Computed values

formula	symmetry	system	method	remark	highest-frequency Γ mode without LO–TO splitting [cm^-1]	experiment
Tl2Ga2P2SbAs	Pmm2	-	SevenNet-0 (machine-learned potential)	doubtful: it relaxed to a cell whose proportions differ from the given one's by over 8%; without LO-TO splitting	293	-
CsCl-type RbBr	Pm-3m	+2.25% uniaxial strain along [110], other dimensions held	r²SCAN	without LO-TO splitting	80	RbBr (Fm-3m): highest zone-centre phonon 88 cm⁻¹ (film, far-infrared transmission)